Computed values

| crystal | symmetry | system | experiment | theory | remark | result |
|---|---|---|---|---|---|---|
| Ti2LaSrO6 | Pmn2_1 | - | - | PBEsol+U | - | N(E) within ~0.4 eV of E_F 0.305 states/eV per atom |
| Mo11HfGe4 | Cc | far pair | - | PBEsol | - | N(E) within ~0.4 eV of E_F 0.475 states/eV per atom |
| ordered Hf0.375Zr0.625N | R-3m | Bi substitutional on Zr (site 3 of 3), 1 in 10 | - | HSE06 | - | N(E) within ~0.4 eV of E_F 0.266 states/eV per atom |
| MnYBaS4 | P2_1/m | Ca substitutional on Ba, 1 in 4 | - | r2SCAN | - | N(E) within ~0.4 eV of E_F 0.221 states/eV per atom; spin polarisation in the vicinity of the Fermi level 99.29 %; cell spin magnetic moment 16 μ_B; largest atomic spin magnetic moment 3.577 μ_B |
| Co5Fe2Si | Pbam | neutral antisite Co on the Si sublattice, 32-atom cell | - | LDA | - | N(E) within ~0.4 eV of E_F 1.012 states/eV per atom; spin polarisation in the vicinity of the Fermi level -34.36 %; cell spin magnetic moment 47.55 μ_B; largest atomic spin magnetic moment 2.505 μ_B |
| AlPd3 | P4/mbm | - | - | HSE06 | - | N(E) within ~0.4 eV of E_F 0.392 states/eV per atom |
| Al3Cu2Sr | Cmcm | neutral interstitial B atom, 24-atom cell | - | HSE06 | - | N(E) within ~0.4 eV of E_F 0.263 states/eV per atom |
| CuNiSr2As2 | P-6m2 | neutral antisite Cu on the As sublattice (next to 3 Ni), 24-atom cell | - | HSE06 | doubtful | N(E) within ~0.4 eV of E_F 0.226 states/eV per atom |
| Ti2C | I4_1/amd | O substitutional on C, 1 in 8 | - | MGGAC | - | N(E) within ~0.4 eV of E_F 0.570 states/eV per atom |
| CuNi3Y2 | P6_3/mmc | neutral Y vacancy, 36-atom cell | - | HISS | - | N(E) within ~0.4 eV of E_F 0.350 states/eV per atom |
| In5Nb2 | P4/mbm | - | - | HSE12s+SOC | - | N(E) within ~0.4 eV of E_F 0.355 states/eV per atom |
| Zn3Zr3N | Fd-3m | - | - | HSE06 | - | N(E) within ~0.4 eV of E_F 0.535 states/eV per atom |
| Al3Rh2Fe | P4/mmm | - | - | PBEsol+SOC | - | N(E) within ~0.4 eV of E_F 0.554 states/eV per atom |
| Ta4IrPdNi2Si8 | Cm | - | - | GAM | - | N(E) within ~0.4 eV of E_F 0.433 states/eV per atom |
| ordered Zr1.5Ti1.5Au | Pmm2 | neutral Au vacancy (site 1 of 2), 32-atom cell | - | BEEF-vdW | - | N(E) within ~0.4 eV of E_F 1.233 states/eV per atom |
| ScGe | Pnma | Pb substituting for Ge, 25% Pb | - | r2SCAN | - | N(E) within ~0.4 eV of E_F 0.496 states/eV per atom |
| Nb3AsTe3 | P63/m | Pb substituting for As, 1 in 6 | - | r2SCAN | - | N(E) within ~0.4 eV of E_F 0.428 states/eV per atom |
| Pt5S5Se4Te | P3m1 | neutral Pt vacancy (site 5 of 5), 45-atom cell | - | GFN1-xTB (tight binding) | - | N(E) within ~0.4 eV of E_F 0.357 states/eV per atom |
| ZnCaSi | P6_3/mmc | - | - | r²SCAN-L | doubtful: the average over energy may be far from the value at the Fermi level itself, and can even change the other way | N(E) within ~0.4 eV of E_F 0.258 states/eV per atom |
| ErIr2Si2 | I4/mmm | - | ordered moment 8.76 μB (for Er, neutron diffraction and Mössbauer study) | LDA+U | doubtful: the cell isn't fully relaxed | N(E) within ~0.4 eV of E_F 0.503 states/eV per atom; spin polarisation in the vicinity of the Fermi level -42.56 %; largest atomic spin magnetic moment 2.537 μ_B |
| OsTa3 | P4/mmm | - | - | optB86b-vdW | - | N(E) within ~0.4 eV of E_F 0.494 states/eV per atom |
| AlNbZrC | P-3m1 | Ge substitutional on Al, 1 in 8 | - | PBEsol | - | N(E) within ~0.4 eV of E_F 0.374 states/eV per atom |
| CoMn2B2 | Cmmm | Al substitutional on Co, 1 in 6 | - | PBEsol | - | N(E) within ~0.4 eV of E_F 0.822 states/eV per atom; spin polarisation in the vicinity of the Fermi level -0.66 %; cell spin magnetic moment 25.46 μ_B; largest atomic spin magnetic moment 1.695 μ_B |
| HfIrAl5 | P4/mmm | Nb substituting for Hf, 1 in 4 | - | SG4 | - | N(E) within ~0.4 eV of E_F 0.378 states/eV per atom |
| Mo2Ru3Co | Cm | - | - | PBEsol | - | N(E) within ~0.4 eV of E_F 1.030 states/eV per atom; spin polarisation in the vicinity of the Fermi level -1.26 %; largest atomic spin magnetic moment 0.293 μ_B |
| L12 Ir3Ti | Pm-3m | - | - | OFR2 | - | N(E) within ~0.4 eV of E_F 0.741 states/eV per atom |
| Y2PtPd5 | Pbam | neutral Kr interstitial, 32-atom cell | - | HSE06 | - | N(E) within ~0.4 eV of E_F 0.242 states/eV per atom |
| Ag8Sc | I4/mmm | neutral antisite Sc on the Ag sublattice (next to 11 Ag and 1 Sc), 27-atom cell | - | OFR2 | - | N(E) within ~0.4 eV of E_F 0.508 states/eV per atom |
| Co2B | I4/mcm | As substitutional on Co, 1 in 16 | - | r2SCAN | - | N(E) within ~0.4 eV of E_F 0.605 states/eV per atom; spin polarisation in the vicinity of the Fermi level -54.02 %; cell spin magnetic moment 16.91 μ_B; largest atomic spin magnetic moment 1.562 μ_B |
| ZrCrCN | R3m | Hf substitutional on Zr, 14.3% Hf | - | PBEsol | not the ground state | N(E) within ~0.4 eV of E_F 0.567 states/eV per atom; spin polarisation in the vicinity of the Fermi level 48.32 %; cell spin magnetic moment 15.11 μ_B; largest atomic spin magnetic moment 1.982 μ_B |
| Sn5Pd2Mg4 | P2/m | neutral Sn vacancy (site 2 of 3), 33-atom cell | - | HSE06 | - | N(E) within ~0.4 eV of E_F 0.303 states/eV per atom |
| LaSc2Zn | P4/mmm | - | - | LDA | - | N(E) within ~0.4 eV of E_F 1.241 states/eV per atom |